First-principles data

[PBEsol] zinc orthosilicate-II: reciprocal of the direction-averaged inverse hole effective mass = 2.721 m0
[GLLB-SC] monoclinic ordered Ge1.5Si1.5N4 in No. 5: average electron effective mass = 0.33 m0
[rev-vdW-DF2] trigonal vanadium(IV) selenide (VSe2) in No. 164 (remark: not the ground state; doubtful): net spin moment = 0.17 μ_B/atom
[PBE] tetragonal Br1 In3 O4 in No. 123 (remark: doubtful): D(E) averaged from about 0.2 eV below to about 0.2 eV above EF = 0.037 states/eV per atom
[PBEsol] orthorhombic caustic soda (NaOH) in No. 57, (010) in-plane biaxial strain of -0.75%: average electron effective mass = 0.43 m0
[PBE] trigonal B1 Ga2 In1 N4 in No. 156: computed energy band gap = 0.73 eV
[PBEsol] cubic platinum tin sulfide (PtSnS) in No. 198, [110]–[001] shear strain: +1.12%: average electron effective mass = 1.44 m0
[HSE06@PBE] monoclinic tantalum niobium oxide (TaNbO5) in No. 6, at 1.5 GPa: computed lowest direct band-gap energy E_dir = 4.321 eV
[PET-OMat-S (machine-learned potential)] hexagonal close-packed zirconium, +1% axial strain in the [11-20] direction: lowest optical phonon frequency at Γ (imaginary shown as negative) = 57.77 1/cm
[PET-MAD-S 1.6 (machine-learned potential)] rhombohedral As2 Be1 Ge1 in No. 160 (remark: without LO-TO splitting): maximum zone-center phonon frequency (no LO-TO splitting) = 525 1/cm
[MACE-MPA-0 (machine-learned potential)] orthorhombic palladium titanium germanide (PdTiGe2) in No. 25 (remark: doubtful: it relaxed to a cell whose proportions differ from the given one's by over 8%; without LO-TO splitting): maximum zone-center phonon frequency (no LO-TO splitting) = 239 1/cm
[PBE] rhombohedral ordered In1.5Al0.5O3 in No. 146, -0.8% axial strain in the [0001] direction: V/N = 11.9 A^3/atom
[spline MEAM (force field)] R8 elemental silicon in No. 148, +1% biaxial strain parallel to (0001), zero out-of-plane strain (remark: doubtful: this method may have relaxed the cell to another structure than the given one): elastic strain energy = 2.641 meV atom⁻¹, average in-plane stress (tensile positive) = 2.134 GPa
[WC] orthorhombic Nb1 O1 Se1 in No. 65: D(E) averaged from about 0.2 eV below to about 0.2 eV above EF = 0.546 states/eV per atom
[r²SCAN] monoclinic ordered GeZr0.5Ti0.5O4 in No. 3, (001) in-plane biaxial strain of -1.5%: maximum first-shell bond length around germanium = 2.038 angstrom, strain component in the direction normal to (001) = 2.166 %
[SevenNet-0 (machine-learned potential)] Ca2FeTaO6 in P4/mmm: lowest optical phonon frequency at Γ (imaginary shown as negative) = -81.31 1/cm
[vdW-DF-cx] hexagonal hafnium aluminum nitride (Hf4AlN3) in No. 194: D(E) averaged from about 0.4 eV below to about 0.4 eV above EF = 0.245 states/eV per atom
[rev-vdW-DF2] hexagonal tantalum molybdenum sulfide (TaMoS4) in No. 187, constrained to the TaMoSe4 lattice: average nearest-neighbor distance ⟨dNN⟩ = 2.480 angstrom, average distance from the S site to its 3 nearest neighbors = 2.480 angstrom
[LAK] tetragonal ordered Zr0.5Ti0.5O2 in No. 115 (remark: doubtful: it includes the strain energy of another functional's geometry): E_f = -3.48 eV per atom [expt.: ZrTiO4 (alloy, Pbcn): formation enthalpy = -2024 kJ/mol (298 K, oxide-melt solution calorimetry)]
[PW91] PtPdNi2Si4 in Pm, -1% biaxial strain in the (010) plane: D(E) averaged from about 0.2 eV below to about 0.2 eV above EF = 0.338 states/eV per atom, elastic strain energy = 1.573 meV atom⁻¹, average in-plane stress (tensile positive) = -1.649 GPa
[PBEsol] trigonal cobalt nickel oxide (CoNi5O6) in No. 164, (0001) in-plane biaxial strain of -1.2%: D(E) averaged from about 0.4 eV below to about 0.4 eV above EF = 0.306 states/eV per atom, spin polarization near the Fermi level = -53.04 %, maximum atom-resolved spin moment = 2.322 Bohr magnetons, elastic strain energy = 1.963 meV atom⁻¹, average in-plane stress (tensile positive) = -2.703 GPa
[PBE+D3(BJ)] rhombohedral ordered Sn0.5Ge0.5P in No. 160: density = 4.008 g/cm³, average nearest-neighbor distance ⟨dNN⟩ = 2.396 angstrom, unit-cell edge length a = 3.754 angstrom, cell length c = 25.80 angstrom, average distance from the Sn site to its 3 nearest neighbors = 2.571 angstrom
[r2SCAN+rVV10] monoclinic sodium ferrite (NaFeO2) in No. 12 (remark: doubtful): maximum atom-resolved spin moment = 4.068 Bohr magnetons [expt.: NaFeO2 (β, Pna21): ordered moment = 4.2 μB (for Fe, 290 K)]
[LDA] V in Im-3m: D(E) averaged from about 0.2 eV below to about 0.2 eV above EF = 1.776 states/eV per atom, Fermi velocity averaged over the Fermi surface = 3.952 10⁵ m/s, orientationally averaged unscreened plasma frequency = 8.170 eV, direction-averaged ρλ = 3.469 10⁻¹⁶ Ω m² [expt.: plasma energy = 5.29 eV (from infrared Drude fit, optical)]